DFT results

Within r2SCAN, AlSr5 [R32] (constrained to the Sr5Mg lattice) is found to have an average nearest-neighbor distance ⟨dNN⟩ of 4.057 Å and an average of the 12 shortest interatomic distances from the Al site of 4.111 Å. AlAsGaInP2 [C222_1] was studied in PET-OMAD-S (machine-learned potential), where its bulk modulus K equals 70 GPa. Ga4GeSe2Si [I-4] was studied in PBEsol, where its directional harmonic mean hole mass ⟨1/mh*⟩⁻¹ equals 0.128 m₀, its shear modulus (VRH average) equals 33.29 GPa, its Hill-averaged Young's modulus equals 84.21 GPa, its highest Γ-point phonon frequency of the simulation cell equals 385.3 cm⁻¹, its alloy formation enthalpy from the I-42d parent compounds Ga2SiSe and Ga2GeSe equals 0.423 meV atom⁻¹ and its polycrystalline Poisson's ratio ν (Hill average) equals 0.265. Within PBEsol, InAl2P3 [I-4m2] (+1% biaxial strain in the (001) plane) is found to have an energy relative to the unstrained structure of 1.494 meV atom⁻¹ and an average in-plane normal stress (+ tensile, − compressive) of 1.085 GPa. Within PBEsol+U, AsBaO6V [P312] is found to have a directional harmonic mean hole mass ⟨1/mh*⟩⁻¹ of 2.010 m₀. MgScPtAu [F-43m] was studied in PET-MAD-S 1.6 (machine-learned potential), where its shear modulus (VRH average) equals 30.06 GPa, its Hill-averaged Young's modulus equals 81.95 GPa, its C11 equals 121.0 GPa, its C12 equals 89.27 GPa, its C44 equals 46.07 GPa and its polycrystalline Poisson's ratio ν (Hill average) equals 0.363. Within r2SCAN+D4, BaLi2S4Si [I-42m] (remark: without LO-TO splitting) is found to have a top zone-centre optical mode of 513 cm⁻¹. In experiments on unstrained FeCo2Ga (Fm-3m), the volume is 11.80 Å³/atom (diffraction). Within PET-OMat-S (machine-learned potential), FeCo2Ga [Fm-3m] (+1.6% biaxial strain in the (001) plane) is found to have a volume per atom of 11.8 Å^3/atom. Within PBEsol, CoGaGeRu [F-43m] is found to have a C44 of 45.12 GPa, a Drude plasma energy ħω_p averaged over directions of 4.317 eV, a ⟨ρλ⟩ (orientational average) of 16.69 10⁻¹⁶ Ω m², a polycrystalline Poisson's ratio ν (Hill average) of 0.382, a polycrystalline longitudinal elastic wave velocity vl of 5.341 km/s and a shear sound speed (polycrystalline) of 2.335 km/s. InNbO4 [Cmcm] was studied in HISS, where its computed VBM–CBM gap equals 5.76 eV. ordered Ge0.625Si0.375 [R3m] (+2.4% strain along [11-20], no Poisson relaxation) was studied in TPSS, where its computed minimum direct energy gap equals 0.462 eV. Within PBEsol, TaPt2 [Cmcm] (+1.5% uniaxial strain along [100]) is found to have a wavenumber of the lowest-lying optical phonon at the Brillouin zone centre (negative if imaginary) of 58.49 cm⁻¹. Within PBEsol, MnNbTa [Imma] (constrained to the TaVMn lattice) (remark: without LO-TO splitting) is found to have a top zone-centre optical mode of 447 cm⁻¹. ordered Cd0.4Hg0.6S [R3m] was studied in PBEsol, where its wavenumber of the lowest-lying optical phonon at the Brillouin zone centre (negative if imaginary) equals 20.04 cm⁻¹, its direction-averaged lattice contribution to the thermal conductivity at 300 K equals 1.814 W m-1 K-1, its κ_lat ⊥ c at 300 K equals 2.115 W m-1 K-1 and its mean phonon thermal conductivity κph at 300 K, excluding phonon-isotope scattering equals 1.834 W m-1 K-1. ordered In0.2Ga0.8P [R3m] (-2% uniaxial deformation along [0001]) was studied in r2SCAN, where its wavenumber of the lowest-lying optical phonon at the Brillouin zone centre (negative if imaginary) equals 49.02 cm⁻¹, its ε∞ (isotropic average) equals 9.450 and its long-wavelength index of refraction (isotropic average) equals 3.074. Within mBEEF, ClF3K2Pd [Amm2] is found to have an effective mass of electrons of 1.70 m₀. MnPt2Sc [I4/mmm] was studied in HSE06, where its near-Fermi-level density of states (DOS, window half-width ≈ 0.2 eV) equals 0.237 states/eV per atom, its spin polarization near the Fermi level equals -2.61 % and its highest spin moment of any atom equals 4.439 μ_B. Within r2SCAN, Pd3Pt2 [I4/mmm] ((110) biaxial strain, ε = +0.5%) is found to have a volume per atom of 15.1 Å^3/atom. CoCu2Ni [C2/m] was studied in r2SCAN, where its volume per atom equals 11.1 Å^3/atom. Li2AcAlSe3S [Cm] was studied in SCAN0, where its volume per atom equals 22.9 Å^3/atom. Ta3TiC2 [P-3m1] was studied in PBEsol, where its near-Fermi-level density of states (DOS, window half-width ≈ 0.4 eV) equals 0.582 states/eV per atom, its highest Γ-point phonon frequency of the simulation cell equals 705.4 cm⁻¹ and its alloy formation enthalpy from the P-3m1 parent compounds Ti2C and Ta2C equals 1.123 meV atom⁻¹. Al3InN6Sc2 [P3m1] was studied in optB86b-vdW (remark: doubtful: it includes the strain energy of another functional's geometry), where its E_form equals -1.31 eV/atom. Within PET-MAD-S 1.6 (machine-learned potential), Bi2Na3SbTe6 [C2/m] is found to have a shear sound speed (polycrystalline) of 1.726 km/s and a Debye characteristic temperature from elastic data of 178.5 K. Within r2SCAN, Cl6CsNb [R-3m] is found to have a length of lattice vector a of 6.924 Å, a c-axis lattice parameter of 18.86 Å, a density ρ of 2.789 g/cm^3 and an average nearest-neighbor distance ⟨dNN⟩ of 2.556 Å.